Computed values

## face-centered cubic palladium
GFN1-xTB (tight binding) results
shear modulus (VRH average): 12.92 GPa
Young's modulus (Voigt–Reuss–Hill average): 37.67 GPa
elastic tensor component C11: 154.9 GPa
elastic tensor component C12: 147.0 GPa
elastic tensor component C44: 26.91 GPa
ν_VRH: 0.458
measured: shear modulus = 44 GPa (ultrasonic pulse-echo overlap), Young's modulus = 123 GPa (fcc), C11 = 222.13 GPa (single crystal, 293 K, ultrasonic), C12 = 173 GPa (single crystal, 298 K), C44 = 71.7 GPa (at room temperature, on a single crystal), Poisson's ratio = 0.39 (polycrystal, 295 K)

## ReO3-type tungsten trioxide
MACE-MPA-0 (machine-learned potential) results
shear modulus (VRH average): 112.7 GPa
Young's modulus (Voigt–Reuss–Hill average): 286.3 GPa
energy difference ΔE with respect to the P4/ncc phase: 1.65 meV per atom
ν_VRH: 0.271
longitudinal sound velocity v_l (polycrystalline): 7.321 km s⁻¹
aggregate shear-wave velocity V_S: 4.105 km s⁻¹

## InAlBi2 in Pmmm, No. 47
PET-MAD-S 1.6 (machine-learned potential) results
shear modulus (VRH average): 21.10 GPa
Young's modulus (Voigt–Reuss–Hill average): 55.57 GPa
ν_VRH: 0.317
longitudinal sound velocity v_l (polycrystalline): 3.070 km s⁻¹
aggregate shear-wave velocity V_S: 1.591 km s⁻¹
θ_D^el: 174.9 K

## Ba3PbMn4O12 in P-3m1
PET-OMat-S (machine-learned potential) results
remark: not the ground state
shear modulus (VRH average): 64.81 GPa
Young's modulus (Voigt–Reuss–Hill average): 162.2 GPa
elastic tensor component C11: 201.7 GPa
elastic tensor component C12: 70.67 GPa
elastic tensor component C13: 45.24 GPa
elastic tensor component C33: 252.4 GPa

## Ni3Sn2Sb2 in Cm, No. 8
SevenNet-0 (machine-learned potential) results
shear modulus (VRH average): 16.68 GPa
Young's modulus (Voigt–Reuss–Hill average): 47.08 GPa

## wolframite-type GaTaO4 in P2/c
GGA-PBEsol results
shear modulus (VRH average): 89.25 GPa
Young's modulus (Voigt–Reuss–Hill average): 234.7 GPa
ν_VRH: 0.315
longitudinal sound velocity v_l (polycrystalline): 6.356 km s⁻¹
aggregate shear-wave velocity V_S: 3.302 km s⁻¹

## TiPtS2Se2 in P2/m, No. 10
MACE-MPA-0+D3(BJ) (machine-learned potential) results
shear modulus (VRH average): 20.93 GPa
Young's modulus (Voigt–Reuss–Hill average): 52.57 GPa
ν_VRH: 0.256
longitudinal sound velocity v_l (polycrystalline): 3.111 km s⁻¹
aggregate shear-wave velocity V_S: 1.782 km s⁻¹
θ_D^el: 218.9 K

## MoTaN2 in P4/mmm, No. 123
PET-OMAD-S (machine-learned potential) results
shear modulus (VRH average): 93.83 GPa
Young's modulus (Voigt–Reuss–Hill average): 257.1 GPa
elastic tensor component C11: 453.6 GPa
elastic tensor component C12: 361.9 GPa
elastic tensor component C13: 175.8 GPa
elastic tensor component C33: 640.3 GPa

## ScBi2AlO6 in R3, No. 146
MACE-MPA-0 (machine-learned potential) results
remark: doubtful: it relaxed to a cell whose proportions differ from the given one's by over 8%
shear modulus (VRH average): 16.38 GPa
Young's modulus (Voigt–Reuss–Hill average): 40.08 GPa
elastic tensor component C11: 128.2 GPa
elastic tensor component C12: 41.61 GPa
elastic tensor component C13: 3.93 GPa
elastic tensor component C33: 8.10 GPa

## CaBaO4 in P21/c, No. 14
GGA-PBEsol results
shear modulus (VRH average): 35.63 GPa
Young's modulus (Voigt–Reuss–Hill average): 93.30 GPa
highest zone-center phonon frequency of the computed cell: 931.7 cm-1
ν_VRH: 0.309
longitudinal sound velocity v_l (polycrystalline): 5.340 km s⁻¹
aggregate shear-wave velocity V_S: 2.805 km s⁻¹

## rock-salt BaS in Fm-3m
rSCAN results
shear modulus (VRH average): 26.50 GPa
Young's modulus (Voigt–Reuss–Hill average): 66.29 GPa
elastic tensor component C11: 99.82 GPa
elastic tensor component C12: 16.62 GPa
elastic tensor component C44: 19.43 GPa

## Re3P2S3 in P-62m, No. 189
PET-OMAD-S (machine-learned potential) results
shear modulus (VRH average): 68.09 GPa
Young's modulus (Voigt–Reuss–Hill average): 182.4 GPa
elastic tensor component C11: 327.4 GPa
elastic tensor component C12: 194.6 GPa
elastic tensor component C13: 120.2 GPa
elastic tensor component C33: 233.3 GPa